How well do first-principles methods describe alpha-GaN?

### Mean speed of sound
| source | value | notes |
|---|---|---|
| r2SCAN | 4.79 km/s | calculated |
| r2SCAN+rVV10 | 4.77 km/s | calculated |
| measured | 4.939 km/s | single crystal, average of measured single-crystal elastic constants |

### Thermal expansion at 300 K
| source | value | notes |
|---|---|---|
| PET-OMAD-S (machine-learned potential) | 4.389 10⁻⁶/K | calculated |
| PBEsol | 3.852 10⁻⁶/K | calculated |
| r2SCAN | 3.564 10⁻⁶/K | calculated |
| measured | 5.6 10⁻⁶/K | single crystal, substrate |
| measured | 5.59 10⁻⁶/K | hexagonal |
| measured | 3.37 10⁻⁶/K | 295 K |
| measured | 4.1 10⁻⁶/K | wurtzite, 300 K, x-ray diffraction |

### Shear modulus
| source | value | notes |
|---|---|---|
| SevenNet-0+D3(BJ) (machine-learned potential) | 87.25 GPa | calculated |
| HSE06 | 116 GPa | calculated |
| PBE | 104.1 GPa | calculated |
| revPBE | 102 GPa | calculated |
| PBE0 | 117 GPa | calculated |
| MACE-MPA-0 (machine-learned potential) | 102 GPa | calculated |
| r2SCANh | 117 GPa | calculated |
| r2SCAN+D3(BJ) | 114.7 GPa | calculated |
| OFR2 | 106 GPa | calculated |
| Stillinger-Weber (force field) | 105.7 GPa | calculated |
| optB88-vdW | 101.4 GPa | calculated |
| LAK | 118 GPa | calculated |
| r2SCAN | 114 GPa | calculated |
| PBEsol | 107.2 GPa | calculated |
| measured | 118 GPa | - |
| measured | 123 GPa | isotropic average of measured elastic constants |
| measured | 121 GPa | wurtzite, single crystal, indentation |
| measured | 120 GPa | isotropic average |